Computed values

Formula & Space group & System & Method & Calculated smallest direct gap [eV] & measured \\
\hline
MoSSe & P3m1 & - & HSE06@PBE & 1.383 & - \\
ZrHfY2O7 & Cm, #8 & on the lattice of Y2HfGeO7 & hybrid DFT (HSE06) & 5.909 & - \\
ZnTeO4 & F-43m, #216 & - & MS2 & 2.149 & - \\
K2Ca2AsBi & P4mm & on the lattice of K2Ca2AsSb & GW (G0W0@PBE) & 1.474 & - \\
AlBN2 & R3m, #160 & on the lattice of SbBN2 & rev-vdW-DF2 & 2.658 & - \\
lead tin tetrafluoride & R-3m, #166 & - & DFT (PBE) & 3.423 & PbSnF4 (fluorite, Fm-3m): band gap = 3.5 eV (quenched to room temperature) \\
ordered RuGe0.25Si0.75 & R3, #146 & - & DFT (PBEsol) & 0.278 & - \\
PtHfS4 & P2/m, #10 & +1% biaxial strain in the (100) plane & vdW-DF-C09 & 0.817 & - \\
ε-bismuth sesquioxide & Pccn, #56 & - & B3LYP & 3.757 & Bi2O3 (β, tetragonal, P-421c): band gap = 2.58 eV \\
NaScTi2O6 & P4/mmm & - & r2SCAN+rVV10 & 2.357 & - \\
GaBAs2 & P-4m2, #115 & - & GW (G0W0@PBE) & 1.247 & - \\
BiTaO4 & Cmc21 & +1.5% uniaxial strain along [100] & DFT (PBE) & 3.066 & unstrained BiTaO4 (P-1): band gap = 2.77 eV (powder, UV-visible diffuse reflectance) \\
hafnium(IV) oxide & Pca2_1, #29 & - & DFT (LDA) & 4.427 & HfO2 (monoclinic, P21/c): smallest direct gap = 5.61 eV (powder, 300 K, diffuse reflectance) \\
Pt2ZnCdF12 & P-1, #2 & - & HSE06@PBE & 4.070 & - \\
4H-zinc monosulfide & - & started as P63mc (form 2) & HSE06@PBE & 3.197 & band gap = 3.85 eV (4H) \\
ZnCd2WN4 & Pc & -0.75% biaxial strain in the (001) plane & PBE0@PBE & 3.483 & - \\